formula  symmetry  theory  luminescence energy of divalent manganese [eV]
Mg$_{2}$Ge$_{3}$O$_{8}$  P4$_{3}$32  a hybrid's calculation of manganese's light (HSE06 ΔSCF on r2SCAN+U's structure, scaled to measurement)  2.347